First-principles data

formula, space group, system, theory, volume [A^3/atom], expt.
Al2GaN2P, "P21, No. 4", -, PBEsol, 13.3, -
ZnPtHfMg, "F-43m, No. 216", -0.75% (001) biaxial strain, TM, 16.5, -
ordered Na0.5Rb0.5Te0.5Se0.5, "P3m1, No. 156", -, PBEsol, 36.5, -
LaPtGe2Sn, "I4mm, No. 107", -, r2SCAN+SOC, 22.1, -
Cs2AgAs, Cmcm, +4.5% biaxial strain in the (001) plane, r2SCAN+D4, 38.3, -
ZnPt2Ba2, "R-3m, No. 166", -, HSEsol, 33.4, -
Ga2BAs3, Imm2, -, HSE06, 19.4, -
ZnIr3, "I4/mmm, No. 139", -, r2SCAN+SOC, 14.0, -
MoHf2Sb, "P4/mmm, No. 123", -, rVV10, 20.5, -
SnCoF6, "R-3, No. 148", -, HSEsol, 13.8, volume 13.65 Å³/atom (diffraction)
HfLi2P2, "P-3m1, No. 164", -, PBEsol, 16.3, -
CdK2SiSe4, "I-42m, No. 121", -, PET-OMAD-S (machine-learned potential), 26.4, -
V2TiWS8, Pmm2, -, rVV10, 18.5, -
HgNa2GeSSe3, "Cm, No. 8", -, PET-OMat-S (machine-learned potential), 27.1, -
ordered Cd0.625Hg0.375S, "P3m1, No. 156", -, r2SCAN+D3(BJ)-ATM+SOC, 25.2, -
Co2FeScC, "P4/mmm, No. 123", -, SevenNet-l3i5 (machine-learned potential), 11.2, -
delafossite YCuO2, R-3m, +2% uniaxial strain along [11-20], r2SCAN+D3(BJ), 15.3, -
PdPtSe4, "P-1, No. 2", -, rVV10, 21.4, -
Al2GaZr, "I4/mmm, No. 139", under 15 GPa, rVV10, 15.9, -
Ti4AuSiC2, P-6m2, -, r2SCAN+SOC, 13.3, -
CuScGe, "P-62m, No. 189", -, PBEsol, 15.7, -
ordered In0.5Al0.5P0.5As0.5, "Pmm2, No. 25", +0.75% [001] uniaxial strain, r2SCAN+D3(BJ), 23.9, -
ScZrRuRh, P4mm, -, r2SCAN+rVV10, 16.8, -
Hg4BeSeTe4, R3m, -, PBEsol, 30.8, -